Calculated properties

When Sb substituting for C in 2H-SiC in P63mc (1 in 24) is calculated with DFT-r2SCAN, the lattice parameter a is 3.116 Å, the c-axis length is 5.137 Å, the average distance from the impurity site to the 4 nearest atoms is 2.341 Å and the relative variation of the volume per atom is 4.538 %.
When lead fluoride in Fm-3m, no. 225 is calculated with DFT-PBE, the lattice parameter a is 5.992 Å, the calculated density is 7.568 g/cm³, the mean nearest-neighbour distance is 2.595 Å and the minimum interatomic distance is 2.595 Å. In experiments on PbF2 (Fm-3m), a = 5.94 Å and the density is 7.79 g/cm³ (fluorite, 300 K, X-ray density).
We ran DFT-r2SCAN on defect stannite zinc indium selenide in I-42m, no. 121 and found that its lattice parameter a is 5.809 Å, its c-axis length is 11.43 Å, its calculated density is 5.259 g/cm³, its mean nearest-neighbour distance is 2.510 Å and its average distance from Se to its 3 nearest neighbors is 2.561 Å. Measurements on ZnIn2Se4 (I-42m) find a = 5.71, c = 11.449 Å (defect zincblende, MgIn2Te4 type). Measurements on ZnIn2Se4 (defect chalcopyrite, I-4) find a density of 5.44 g/cm³.
When Te substituting for P (next to 1 Al and 3 In) in In2AlP2Sb in P3m1 (1 in 8) is calculated with DFT-PBEsol, the lattice parameter a is 4.247 Å, the c-axis length is 10.47 Å, the average distance from the impurity site to the 4 nearest atoms is 2.824 Å and the relative variation of the volume per atom is 3.270 %.
We ran DFT-PBEsol on the Fe_Mo defect (site 2 of 3) in TiMo3C2Si2 in P3m1, no. 156 (8.33% Fe-doped) and found that its lattice parameter a is 3.076 Å, its c-axis length is 12.09 Å, its average distance from the impurity site to the 3 nearest atoms is 1.945 Å and its relative variation of the volume per atom is -1.233 %.
When the B_Si defect in ditantalum silicide in Fm-3m, no. 225 (1 out of 8) is calculated with DFT-PBE, the lattice parameter a is 6.000 Å, the average distance from the impurity site to the 8 nearest atoms is 2.480 Å and the relative variation of the volume per atom is -2.310 %.
We ran DFT-PBE on Pd7Ga3 in C2/m, no. 12 and found that its lattice parameter a is 13.76 Å, its b is 4.109 Å, its c-axis length is 5.528 Å, its calculated density is 10.50 g/cm³, its mean nearest-neighbour distance is 2.566 Å and its β (conventional cell) is 105.1 deg. In the lab, Pd7Ga3 (C2/m) shows a = 13.595, b = 4.055, c = 5.443 Å (powder XRD, on the paper's own axes).
We ran DFT-PBEsol on HfZrTiN3 in Imm2 and found that its lattice parameter a is 3.137 Å, its b is 4.438 Å and its c-axis length is 9.399 Å.
We ran DFT-PBE on As substituting for S (next to 3 Hg and 1 Zn) in MgHgZn2S4 in P3m1 (1 in 16) and found that its lattice parameter a is 3.975 Å, its c-axis length is 13.23 Å, its average distance from the impurity site to the 4 nearest atoms is 2.529 Å and its relative variation of the volume per atom is 0.551 %.
We ran DFT-r2SCAN on the F_O defect in tetragonal zirconia (1 out of 16) and found that its lattice parameter a is 3.623 Å, its c-axis length is 5.192 Å, its average distance from the impurity site to the 2 nearest atoms is 2.166 Å and its relative variation of the volume per atom is 0.463 %.
We ran DFT-PBEsol on Mo substituting for Ti in α-Ti in P63/mmc (under +1.6% of biaxial strain in the (0001) plane, 1 in 36) and found that its lattice parameter a is 2.943 Å, its c-axis length is 4.526 Å, its average distance from the impurity site to the 12 nearest atoms is 2.871 Å and its relative variation of the volume per atom is -0.184 %.
We ran DFT-PBEsol on the C_Si defect (site 2 of 2) in R8 silicon in R-3, no. 148 (3.12% C doping, -1% biaxial strain in the (0001) plane) and found that its lattice parameter a is 9.275 Å, its c-axis length is 5.563 Å, its average distance from the impurity site to the 4 nearest atoms is 1.986 Å and its relative variation of the volume per atom is -1.404 %.